DFT results

r2SCAN gives ZrNbSn (space group I4/mmm) ((110) biaxial strain, ε = +2%) an average DOS within approximately ±0.2 eV of the Fermi level of 0.544 states/eV per atom, an E_strain of 16.26 meV/atom and an average in-plane normal stress (+ tensile, − compressive) of 5.865 GPa.
TASK gives B3N2As (space group P3m1) (at a pressure of 4 GPa) an average DOS within approximately ±0.2 eV of the Fermi level of 0.067 states/eV per atom.
LDA gives CoSnO3 (space group R-3) an average DOS within approximately ±0.2 eV of the Fermi level of 0.866 states/eV per atom, a near-EF spin polarization of -99.87 % and a highest spin magnetic moment among all atomic sites of 2.550 Bohr magnetons.
LAK predicts that Mo3S2Se4 (space group P-3m1) has an average DOS within approximately ±0.2 eV of the Fermi level of 0.370 states/eV per atom.
r2SCAN gives Hf2ZrGa3 (space group Cmmm) ((001) biaxial strain, ε = +0.75%) an average DOS within approximately ±0.2 eV of the Fermi level of 0.600 states/eV per atom, an E_strain of 1.236 meV/atom and an average in-plane normal stress (+ tensile, − compressive) of 1.347 GPa.
HSE06 gives AlRhPdZn (space group F-43m) an average DOS within approximately ±0.2 eV of the Fermi level of 0.283 states/eV per atom and an average vF of 7.237 10⁵ m/s.
r²SCAN-L predicts that Cu3Au-type PtCu3 ((001) biaxial strain, ε = +1.2%) has an average DOS within approximately ±0.2 eV of the Fermi level of 0.455 states/eV per atom, an E_strain of 1.991 meV/atom and an average in-plane normal stress (+ tensile, − compressive) of 1.588 GPa.
r2SCAN gives Ta3W (space group Pm-3n) an average DOS within approximately ±0.2 eV of the Fermi level of 1.085 states/eV per atom.
MGGAC gives Ir (uniaxial strain ∥ [111]: -2.25%, transverse dimensions constant) an average DOS within approximately ±0.2 eV of the Fermi level of 0.864 states/eV per atom, an average vF of 8.161 10⁵ m/s, an unscreened plasma energy averaged over polarisation directions of 10.80 eV, an intraband plasma energy for polarisation parallel to the basal plane of 10.79 eV, a ħω_p,c of 10.84 eV and a bulk resistivity × MFP, directional mean of 3.747 10⁻¹⁶ Ω m². Experimentally, Ir (Fm-3m) has a product of resistivity and mean free path of 3.8 10⁻¹⁶ Ω m² (film, 295 K, by Fuchs' model, Fuchs-Sondheimer fit of resistivity against thickness).
WC predicts that Ti2Nb2VN5 (space group P3m1) has an average DOS within approximately ±0.2 eV of the Fermi level of 0.517 states/eV per atom.
PBEsol gives AgY2Sc (space group P4/mmm) (in the unit cell of MgY2Sc) (remark: doubtful: it relaxed to a cell whose proportions differ from the given one's by over 8%) an average DOS within approximately ±0.2 eV of the Fermi level of 1.545 states/eV per atom, an average vF of 2.291 10⁵ m/s, an unscreened plasma energy averaged over polarisation directions of 3.330 eV, an intraband plasma energy for polarisation parallel to the basal plane of 3.654 eV, a ħω_p,c of 2.560 eV and a bulk resistivity × MFP, directional mean of 13.11 10⁻¹⁶ Ω m².
HISS+SOC gives La3CoSn (space group Pm-3m) an average DOS within approximately ±0.2 eV of the Fermi level of 0.573 states/eV per atom, a Voigt–Reuss–Hill shear modulus of 27.42 GPa, a Young's modulus (Voigt–Reuss–Hill average) of 70.27 GPa, a c11 of 76.53 GPa, a c12 of 42.07 GPa and a c44 of 37.43 GPa.
OFR2 gives Mo4GeC2Sb (space group P-6m2) (in the unit cell of Nb4GeC2Sb) an average DOS within approximately ±0.2 eV of the Fermi level of 0.655 states/eV per atom.
optB88-vdW gives Ti2Si (space group P-62m) an average DOS within approximately ±0.2 eV of the Fermi level of 0.626 states/eV per atom.
r²SCAN+D3(BJ) predicts that Pd7Cd (space group Fm-3m) (-2.4% uniaxial deformation along [110]) has an average DOS within approximately ±0.2 eV of the Fermi level of 1.306 states/eV per atom, an E_strain of 4.581 meV/atom and a stress along the uniaxial loading direction (positive for tension) of -4.416 GPa.
rVV10 gives Ga2Se2Te (space group R-3m) ((0001) biaxial strain, ε = +0.5%) an average DOS within approximately ±0.2 eV of the Fermi level of 0.335 states/eV per atom, an E_strain of 0.435 meV/atom and an average in-plane normal stress (+ tensile, − compressive) of 0.520 GPa.
LDA predicts that V4C2SSe (space group P-6m2) has an average DOS within approximately ±0.2 eV of the Fermi level of 0.641 states/eV per atom.
TPSS predicts that L1₁-ordered PtCu (at a pressure of 9 GPa) has an average DOS within approximately ±0.2 eV of the Fermi level of 0.403 states/eV per atom and an average vF of 7.759 10⁵ m/s.
LDA (VWN) predicts that MgY3N (space group Pm-3m) ((001) biaxial strain, ε = +3%) (remark: doubtful: the average over energy may be far from the value at the Fermi level itself, and can even change the other way) has an average DOS within approximately ±0.2 eV of the Fermi level of 0.991 states/eV per atom.
r2SCAN predicts that Hf2Ta2CN2 (space group Imm2) has an average DOS within approximately ±0.2 eV of the Fermi level of 0.330 states/eV per atom.
OFR2 predicts that AgInSn (space group Cm) has an average DOS within approximately ±0.2 eV of the Fermi level of 0.392 states/eV per atom and an average vF of 10.99 10⁵ m/s.
WC gives Hf2PdIr (space group Fm-3m) (on the lattice of Hf2MnIr) an average DOS within approximately ±0.2 eV of the Fermi level of 0.720 states/eV per atom.
MS-PBEl gives Y2AgGe (space group Amm2) (in the unit cell of Y2AgSi) an average DOS within approximately ±0.2 eV of the Fermi level of 0.649 states/eV per atom and an average vF of 2.829 10⁵ m/s.
HSE06 predicts that HfPd2Cu (space group I4/mmm) has an average DOS within approximately ±0.2 eV of the Fermi level of 0.314 states/eV per atom and an average vF of 6.501 10⁵ m/s.